First-principles data

| Formula | Space group | Case | Functional | Remark | Net moment [μB per atom] | experimental value |
|---|---|---|---|---|---|---|
| MnHgS2 | P-4m2, no. 115 | - | DFT-LDA | not the ground state | 1.2 | - |
| chromium thiobromide | Pmmn, no. 59 | - | vdW-DF-cx | - | 1.0 | saturation moment per atom 0.9167 μB (orthorhombic layered van der Waals, single crystal, in a saturating field, magnetization) |
| FeCoAgPb | F-43m | at 6 GPa | GGA-PBE | - | 1.0 | - |
| L12 Pd3Fe | - | - | GGA-PBEsol | - | 1.1 | saturation moment per atom 0.975 μB (Cu3Au type (L1_2)) |